Computed values

With DFT (LDA), we obtain for NbPd₂ in #71 a volume per atom of 15 Å³/atom. With DFT (LDA), we obtain for delta-NbH₂ a volume per atom of 8 Å³/atom. Measurements on it find a volume of 7.92 Å³/atom (diffraction). Calculations on rock-salt ScSb in #225 (-0.5% biaxial strain in the (110) plane) with DFT-PBE yield a volume per atom of 25 Å³/atom. Experimentally, unstrained ScSb (Fm-3m) has a volume of 25.05 Å³/atom (diffraction). With DFT-PBE, we obtain for Nb₂InC MAX phase a volume per atom of 16 Å³/atom. With PET-OMAD-S (machine-learned potential), we obtain for MoSiC₂ in #186 a volume per atom of 11 Å³/atom. Calculations on ordered Mg₀.₅Zn₀.₅Te in #115 (-4.5% biaxial strain in the (001) plane) with DFT-PBE yield a volume per atom of 30 Å³/atom. With Vashishta (force field), we obtain for zinc-blende InP (+0.75% biaxial strain in the (111) plane) a volume per atom of 25 Å³/atom. When unstrained InP (F-43m) is measured, the volume is 25.03 Å³/atom (diffraction). With AM05, we obtain for alpha-MgH2 in P42/mnm (-0.5% uniaxial strain along [110]) a volume per atom of 10 Å³/atom. In experiments on unstrained MgH2 (P42/mnm), the volume is 10.27 Å³/atom (diffraction). With PET-MAD-S 1.6 (machine-learned potential), we obtain for cubic SiB₆ a volume per atom of 10 Å³/atom. Experimentally, SiB6 (Pm-3m) has a volume of 10.06 Å³/atom (diffraction). With PET-MAD-S 1.6 (machine-learned potential), we obtain for hexagonal ZnTe in #186 (-3.6% biaxial strain in the (0001) plane) a volume per atom of 27 Å³/atom. Measurements on unstrained ZnTe (P63mc) find a volume of 27.59 Å³/atom (diffraction). With DFT-PBEsol, we obtain for rock-salt CaS a volume per atom of 22 Å³/atom. Measurements on CaS (Fm-3m) find a volume of 23.03 Å³/atom (diffraction). With DFT (r2SCAN), we obtain for B2 RuAl a volume per atom of 13 Å³/atom. As measured, RuAl (Pm-3m) has a volume of 13.39 Å³/atom (diffraction). With vdW-DF-C09, we obtain for NaCl-type BaSe a volume per atom of 35 Å³/atom. When BaSe (Fm-3m) is measured, the volume is 35.94 Å³/atom (diffraction). Calculations on LaRuSi₃ in #107 with PET-MAD-S 1.6 (machine-learned potential) yield a volume per atom of 18 Å³/atom. With PET-OMAD-S (machine-learned potential), we obtain for SrAl₂Si₂ in #164 a volume per atom of 22 Å³/atom. With DFT (r2SCAN), we obtain for TiCu₂Al in #99 a volume per atom of 14 Å³/atom. Experiment gives TiCu2Al (Fm-3m) a volume of 13.66 Å³/atom (diffraction). Calculations on half-Heusler YPtSb (at 0.5 GPa) with DFT-PBEsol yield a volume per atom of 23 Å³/atom. In experiments on YPtSb (F-43m) at ambient pressure, the volume is 23.05 Å³/atom (diffraction). Calculations on L12 ScPt3 in Pm-3m with DFT (LDA) yield a volume per atom of 15 Å³/atom. In the lab, it shows a volume of 15.45 Å³/atom (diffraction). With PET-OMAD-S (machine-learned potential), we obtain for HgF₂ in #225 a volume per atom of 14 Å³/atom. In the lab, it shows a volume of 14.17 Å³/atom (diffraction). Calculations on w-BN in #186 (-1.2% biaxial strain in the (10-10) plane) with PET-OMat-S (machine-learned potential) yield a volume per atom of 6 Å³/atom. As measured, unstrained BN (F-43m) has a volume of 5.91 Å³/atom (diffraction). Calculations on AlBN₂ in #156 with PET-OMat-S (machine-learned potential) yield a volume per atom of 8 Å³/atom. With SevenNet-0 (machine-learned potential), we obtain for ordered ZnS₀.₅Se₀.₅ in #156 (+1.6% biaxial strain in the (0001) plane) a volume per atom of 22 Å³/atom. With revPBE, we obtain for RhIrAgCu in #156 a volume per atom of 15 Å³/atom. With DFT-PBE, we obtain for hexagonal Li₃P in #194 a volume per atom of 15 Å³/atom. As measured, Li3P (P63/mmc) has a volume of 14.63 Å³/atom (167 K, diffraction).